Computed values

## InIrMnNi (#216)
revTPSS results
total magnetic moment per atom: 1.2 μ_B/atom

## FeI2 (P-3m1), +3% biaxial strain in the (0001) plane
r²SCAN results
total magnetic moment per atom: 0.0 μ_B/atom

## NiAs-type manganese antimonide (#194)
PBEsol results
total magnetic moment per atom: 1.4 μ_B/atom
measured: saturation moment per atom 1.75 μB

## 1T-chromium ditelluride
LDA results
total magnetic moment per atom: 0.8 μ_B/atom
measured: saturation moment per atom 0.5667 μB

## HoFe2Sn2 (I4/mmm)
r²SCAN results
total magnetic moment per atom: 1.9 μ_B/atom

## KNiO4V (#148)
PBE+U results
total magnetic moment per atom: 0.0 μ_B/atom

## BaH6LiTi (#216)
LDA results
total magnetic moment per atom: 0.1 μ_B/atom

## Ag2Cr3NbO8 (R-3m)
r²SCAN results
total magnetic moment per atom: 0.6 μ_B/atom